DFT results

Q: What does TASK give for BaIn2O4 (P2_1/c)?
A: The computed band gap is 2.72 eV.
As measured, it has a band gap of 2.8 eV (monoclinic, powder, diffuse reflectance).

Q: What does r2SCAN+rVV10 give for SrLa2Te4(2 1 1) surface (I-42d)?
A: The surface energy is 0.67 J/m2.

Q: What does r2SCAN+rVV10 give for GeP2Se6 (R3)?
A: The net magnetic moment is 0.00 μB/atom.

Task: estimate the a learned potential, in random cells that it relaxed and DFT didn't result for Cs3BAsP (Cc) (pair: As P).
Answer: ordering energy by a learned potential, in cells that it relaxed and DFT didn't 1 meV per atom

Q: What does r2SCAN meta-GGA give for the (001) surface of La3NTe3 (Pnma)?
A: The surface energy is 0.32 J/m2.

Task: estimate the r2SCAN meta-GGA result for Zr4In2N (I4_1/amd).
Answer: density 7.38 g/cm³, energy above competing phases 52 meV/atom, cohesive energy 5.45 eV/atom and states at Fermi level 0.42 per eV per atom

Q: What does HSE06+D3 give for InGeTe3 (P-31m)?
A: The lattice thermal conductivity along a at 300 K by the Boltzmann equation in HSE06 is 2.00 W/(m K), the lattice thermal conductivity along b at 300 K by the Boltzmann equation in HSE06 is 2.00 W/(m K), the lattice thermal conductivity along c at 300 K by the Boltzmann equation in HSE06 is 0.90 W/(m K), the share of the heat-carrying phonons' scattering that is by four-phonon collisions at 300 K by the Boltzmann equation in HSE06 is 7.0 %, the lattice thermal conductivity in its best direction at 300 K by the Boltzmann equation in HSE06 is 2.00 W/(m K) and the free path beyond which half of the heat is carried at 300 K by the Boltzmann equation in HSE06 is 31.4 nm.
As measured, InGeTe3 (R-3) has a thermal conductivity of 0.78 W/(m K) (polycrystal, 295 K, laser flash with Dulong-Petit heat capacity).

Task: estimate the r2SCAN meta-GGA result for MgRu4Si3(3 2 1) surface (Im-3m).
Answer: surface energy 2.28 J/m2